Calculated properties

PET-OMAD-S (machine-learned potential) run on GeSi3 [R3m, no. 160] (remark: without LO-TO splitting) finished: maximum zone-center phonon frequency (no LO-TO splitting) = 489 cm-1; vs measured: Si0.75Ge0.25 (diamond-type random alloy, Fd-3m): highest zone-centre phonon = 502 cm⁻¹ (film, 300 K, Raman scattering)
PET-MAD-S 1.6 (machine-learned potential) run on MgCd2S3 [P-3m1, no. 164], +1.5% biaxial strain in the (0001) plane finished: E(ε) − E(0) = 3.854 meV atom⁻¹, direction-averaged in-plane stress σip (positive for tension) = 2.086 GPa
r2SCAN+rVV10 run on W3TiSe4Te4 [Pmm2, no. 25] (remark: without LO-TO splitting) finished: maximum zone-center phonon frequency (no LO-TO splitting) = 303 cm-1
EAM (force field) run on Pt2FePd5 [I4/mmm, no. 139] finished: bulk modulus = 239 GPa
HSE06 run on Hf5Zn [P-62m, no. 189] (remark: without LO-TO splitting) finished: maximum zone-center phonon frequency (no LO-TO splitting) = 160 cm-1
MACE-MPA-0 (machine-learned potential) run on AlInO2 [I4mm, no. 107] finished: bulk modulus = 99 GPa
r2SCAN run on Cs3RbSr2Ca2As4 [Fmm2, no. 42] finished: mean high-frequency relative permittivity = 5.415, directionally averaged long-wavelength refractive index = 2.327
HSE06 run on ScTiP2 [R-3m, no. 166] finished: D(E) averaged from about 0.2 eV below to about 0.2 eV above EF = 0.421 states/eV per atom, mean Fermi velocity ⟨vF⟩ = 5.417 10⁵ m/s